Computed values

Hf1 N2 Nb1 [No. 156], lattice parameters set to TaNbN$_{2}$ values | PBEsol | density of states N(E) averaged over approximately E$_{F}$ ± 0.2 eV 0.688 states/eV per atom | average Fermi velocity 3.113 10⁵ m/s
Ba4 O12 Sb1 Sc1 Ta2 [No. 123], -1% uniaxial strain parallel to [110] | PBEsol | density of states N(E) averaged over approximately E$_{F}$ ± 0.4 eV 0.134 states/eV per atom | E(ε) − E(0) 1.260 meV/atom | σ (uniaxial, tension positive) -2.845 GPa
strontium nitride iodide [No. 166], lattice parameters set to Ba$_{2}$NI values | SevenNet-0 (machine-learned potential) (remark: without LO-TO splitting) | highest optical phonon frequency at Γ 267 cm⁻¹
Ag1 Al2 Sb1 Sn2 [No. 187] | PBEsol (remark: doubtful: the k-mesh, or the interpolation on it, may be too coarse) | density of states N(E) averaged over approximately E$_{F}$ ± 0.2 eV 0.383 states/eV per atom
Al2 As1 P1 [No. 216] | PBEsol | formation energy from the elements -0.50 eV per atom
Co20 Mn3 P6 [No. 225] | PBE | largest local magnetic moment (spin contribution) 3.570 μB
Br1 I1 Sn1, isolated sheet, lattice parameters set to PbBrI values | r2SCAN (remark: doubtful) | ionization energy 6.22 eV
MnNi2Au [Pmm2] | PBE | magnetic moment per atom 1.19 μ_B/atom
o-lithium manganese dioxide | PBEsol | magnetic moment per atom 0.00 μ_B/atom
S1 Se1 Ti1 [No. 156] | optB88-vdW | bulk modulus B 40 GPa
C2 Ge2 Si3 Sn1 [No. 156], (0001) biaxial strain, ε = -2% | LDA | a-axis lattice constant 3.496 Å | lattice parameter c 24.13 Å | mass density 4.840 g cm⁻³ | nearest-neighbor distance averaged over all atoms 2.050 Å | minimum distance from Ge to its nearest neighbors 2.260 Å | distance from germanium to the furthest atom in its first coordination sphere 2.374 Å
S1 Te4 Zn5 [No. 160] | PBEsol | volume per atom 26.2 Å3/atom
Hf1 N6 Ti2 V3 [No. 12] | r2SCAN | formation energy from the elements -1.58 eV per atom
Ge2 O8 Si1 Sn1 [No. 10], applied [001]–[010] shear of +2.25% | PBE | hole effective mass (harmonic mean over directions) 1.483 m0 | E(ε) − E(0) 1.981 meV/atom | shear stress 2.827 GPa
Mo5 N8 W3 [No. 12], +1% uniaxial strain parallel to [001] | PBEsol | computed E$_{g}$ 0.00 eV
wurtzite GaN [P63mc] | PET-MAD-S 1.6+D3(BJ) (machine-learned potential) | C$_{44}$ 94.13 GPa | Poisson's ratio (Voigt–Reuss–Hill average) 0.260 | Vickers hardness (empirical model) 16.69 GPa | longitudinal wave speed c$_{L}$ in a polycrystal 7.427 km s⁻¹ | transverse sound velocity v$_{t}$ of the polycrystalline aggregate 4.232 km s⁻¹ | θ$_{D}$ from elastic constants 624.7 K; vs experiment: C44 100.1 GPa (wurtzite, 0 K, through-thickness acoustic resonance), Poisson's ratio 0.23 (wurtzite), microindentation hardness 10.2 GPa (wurtzite), longitudinal speed of sound 7.799 km/s (single crystal, average of measured single-crystal elastic constants), transverse speed of sound 4.444 km/s (single crystal, average of measured single-crystal elastic constants), Debye temperature 600 K (wurtzite)
Hf1 In2 Mg1 O6 [No. 164], uniaxially strained by +2.25% along [11$\bar{2}$0], zero transverse strain | HSE06@PBE | computed min. direct gap 2.904 eV
Ba2 O9 Sr1 Ti3 [No. 6] | PBE | a-axis lattice constant 4.065 Å | lattice parameter b 3.967 Å | lattice parameter c 12.21 Å | mass density 5.479 g cm⁻³ | nearest-neighbor distance averaged over all atoms 2.062 Å | conventional-cell β 90.45 °
O6 Sn1 Sr2 Ti1 [No. 83] | rev-vdW-DF2 | hole effective mass (harmonic mean over directions) 1.135 m0
rutile magnesium difluoride, lattice parameters set to FeF$_{2}$ values | PBEsol | computed E$_{g}$ 6.27 eV; vs experiment: unstrained MgF2 (P42/mnm): band gap 12.2 eV
Ge2 Mg1 N4 Sn1 [No. 8], P = 20 GPa | LDA (remark: doubtful) | hole effective mass (harmonic mean over directions) 0.684 m0
Hf1 O8 Si1 Zr2 [No. 82] | PBE+U (remark: doubtful) | effective mass of electrons 2.79 m0
Cu1 O2 S1 V1 [No. 123] | MACE-MPA-0 (machine-learned potential) (remark: without LO-TO splitting) | highest optical phonon frequency at Γ 598 cm⁻¹
As2 Na2 Pd1 [No. 63] | PBE | VRH shear modulus G 7.45 GPa | VRH Young's modulus 20.42 GPa | Poisson's ratio (Voigt–Reuss–Hill average) 0.371 | longitudinal wave speed c$_{L}$ in a polycrystal 2.907 km s⁻¹ | transverse sound velocity v$_{t}$ of the polycrystalline aggregate 1.316 km s⁻¹ | θ$_{D}$ from elastic constants 154.6 K